Calculated properties

compound; symmetry; system; method; remark; result; measured
ditantalum silicide (Ta2Si); I4/mcm; +3% biaxial strain in the (001) plane; vdW-DF3-opt2; -; atomic volume 16.6 A^3/atom; -
tetragonal SrTiO3; I4/mcm; +2% uniaxial strain along [100]; GGA-PBEsol; -; atomic volume 11.9 A^3/atom; unstrained SrTiO3 (I4/mcm): volume = 11.84 Å³/atom (diffraction)
Hg3MgSeTe3; Pmm2; -; GW (G0W0 from r2SCAN); -; calculated minimum direct energy gap 0.466 eV; -
BaGe2Br6; C2/m; on the lattice of PbGe2Br6; DFT-LDA; -; calculated VBM–CBM gap 2.38 eV; -
SrCoO6Br; P312; -0.5% uniaxial strain along [0001]; r²SCAN; -; "lattice parameter a 4.878 angstrom; unit-cell parameter c 5.413 angstrom; crystal density 4.800 g cm⁻³; average nearest-neighbor distance ⟨d_NN⟩ 1.898 angstrom; smallest first-neighbour distance of oxygen 1.817 angstrom; longest O bond length in the first coordination shell 1.873 angstrom"; -
Cs2Na2OIBr; I4mm; -; r2SCAN+D3(BJ)-ATM; -; formation enthalpy -1.66 eV/atom; -
TiRuNiAl; F-43m; -; RPA@PBEsol; doubtful: it includes the strain energy of another functional's geometry; formation enthalpy -0.66 eV/atom; -
MgCd5S3Se3; P3m1; -; r²SCAN; -; atomic volume 26.6 A^3/atom; -
CsNa2BN2; I4/mmm; -; HSE06+BSE; -; "binding energy E_b of the lowest-energy direct exciton 0.628 eV; index of refraction at 589 nm (excitons included) 2.058"; -
TaNb2Mo3; P4/mmm; -; TPSS; -; atomic volume 16.6 A^3/atom; -
MoP; P-6m2; -; r²SCAN; -; atomic volume 14.4 A^3/atom; volume = 14.35 Å³/atom (diffraction)
Pb3SSeTe; P3m1; -; mTASK; -; directionally averaged hole effective mass (harmonic mean) 0.604 m0; -
KHS; I4/m; -; r²SCAN; -; "crystal density 1.949 g cm⁻³; average nearest-neighbor distance ⟨d_NN⟩ 1.897 angstrom; lattice parameter a 7.650 angstrom; unit-cell parameter c 8.406 angstrom; mean K-site bond distance (CN = 4) 2.974 angstrom"; KHS (hexagonal, R-3m): density = 1.69 g/cm³ (298 K)
Pb2GeSSe2; I4mm; -; r²SCAN; -; m_e* 0.25 m0; -
Mg3Pt2Ag; P4/mmm; -; GGA-PBEsol; -; "second-order elastic constant C33 114.7 GPa; second-order elastic constant C44 69.74 GPa; Drude plasma energy ħω_p averaged over directions 6.625 eV; ħω_p,ab 6.146 eV; Drude ħω_p (c-axis component) 7.493 eV; ⟨ρλ⟩ (orientational average) 12.05 10⁻¹⁶ Ω m²"; -
Sc3C; R-3m; -; MACE-MPA-0 (machine-learned potential); -; atomic volume 19.9 A^3/atom; -
AgCuSc2Se4; I-42m; -; GGA-PBEsol; without LO-TO splitting; ω_max(Γ) 272 1/cm; -
CsRbTe; P4/nmm; -1.5% biaxial strain in the (001) plane; GGA-PBEsol; -; atomic volume 52.4 A^3/atom; -
zinc-blende InSb; F-43m; +3% biaxial strain in the (111) plane; r²SCAN; without LO-TO splitting; ω_max(Γ) 170 1/cm; unstrained InSb (F-43m): highest zone-centre phonon = 184.8 cm⁻¹
YAgS2; P3m1; -; rMGGAC; -; directionally averaged hole effective mass (harmonic mean) 1.083 m0; -
Mg2ZnC3N6; C2/m; -; HSE; -; atomic volume 10.9 A^3/atom; -
MgNi2P2; I4/mmm; -; GGA-PBEsol; -; formation enthalpy -0.63 eV/atom; -
HfCoCuAl; Pmm2; -; SOGGA; -; "density of states N(E) averaged over approximately E_F ± 0.2 eV 0.680 states/eV per atom; mean Fermi speed 3.598 10⁵ m/s"; -
BaMn2Sb2O; P4/mmm; on the lattice of BaMn2As2O; AM05; -; net magnetization 0.00 Bohr magnetons per atom; -
SrCaO2; I41/amd; -1.5% uniaxial strain along [110]; HSE; -; calculated minimum direct energy gap 5.002 eV; -
HfSnO4; I41/amd; -; BEEF-vdW; -; lowest zone-centre optic mode frequency (negative when imaginary) 73.25 1/cm; -
CdBeZn2S4; R3m; -; HSE12; -; calculated VBM–CBM gap 3.28 eV; -
CdPbSn2S3Se; Pm; -; GGA-PBEsol; without LO-TO splitting; ω_max(Γ) 236 1/cm; -
Be2HgZnTe4; Pmm2; -; r²SCAN; -; m_e* 0.28 m0; -
L12 AuNi3; -; on the lattice of AuCu3; MACE-MPA-0 (machine-learned potential); -; lowest zone-centre optic mode frequency (negative when imaginary) 100.8 1/cm; -
ZrNbAl; P63/mmc; -; SevenNet-l3i5 (machine-learned potential); -; "Voigt–Reuss–Hill shear modulus 17.72 GPa; Young's modulus E in the Hill approximation 50.89 GPa; second-order elastic constant C11 174.9 GPa; second-order elastic constant C12 162.1 GPa; second-order elastic constant C13 67.53 GPa; second-order elastic constant C33 244.6 GPa"; -
Mg6AgSn; P4/mmm; -; HSE03; without LO-TO splitting; ω_max(Γ) 263 1/cm; -